Crystal & Symmetry & Case & Method & Calculated electronic band gap [eV] & lab value \\
\hline
CdZn$_{3}$S$_{3}$Se & R3m & -1.5% strain along the [0001] axis, no transverse cell relaxation & r2SCAN meta-GGA & 2.06 & - \\
ordered Hf$_{0.75}$Ti$_{0.25}$O$_{2}$ & I-42m & -2.4% uniaxial deformation along [110] & DFT (PBE) & 3.32 & - \\
SrCaZr$_{2}$O$_{6}$ & Imm2 & - & PBE0@PBE & 6.43 & - \\
ZrSi3O8 & Fmm2 & -3% uniaxial strain along [001], other dimensions held & HSE06@PBE & 6.59 & - \\
In$_{2}$Ga$_{2}$AlN$_{5}$ & C222$_{1}$ & -1% uniaxial deformation along [010] & DFT (PBE) & 0.71 & - \\
fluorite calcium fluoride & - & [001]–[110] shear strain: +6.75% & HSEsol & 9.39 & unstrained CaF2 (Fm-3m): optical gap 11.11 eV (single crystal, synchrotron normal-incidence reflectance) \\
ZrTiSi2 & Pmmn & at 4 GPa & DFT-LDA & 0.00 & - \\
aluminum arsenide & - & -4.5% equibiaxial strain in (001), other strain components zero & PBE0@PBE & 2.47 & unstrained AlAs (F-43m): band gap 2.16 eV \\
Zn3Sb2 & Pn-3m & - & HSE06 hybrid DFT & 0.00 & - \\
Mg$_{2}$SnSiO$_{6}$ & R3 & - & HSE06 hybrid DFT & 5.12 & - \\
MnFe3 & R-3m & +0.5% biaxial strain in the (11-20) plane & DFT (PBEsol) & 0.00 & - \\
AlB2N3 & Cmc21 & at 4 GPa & optB88-vdW & 4.43 & - \\